DFT results

## PbGeAs2 (space group Cm, No. 8), nanosheet, 1 layer
PBE+D3(BJ) results
remark: doubtful
IP: 4.92 eV

## α-PbO2-type SnO2 (010) surface, 11.7 Å film
GGA-PBE results
IP: 7.24 eV
measured: SnO2 (rutile, P42/mnm): ionisation energy = 8.5 eV

## epsilon-In2S3 (10-11) surface, 11.0 Å film
PW91 results
IP: 6.38 eV

## In3P2Sb (100) surface (space group I-4m2, No. 119), 4.3 Å film
DFT-LDA results
IP: 4.94 eV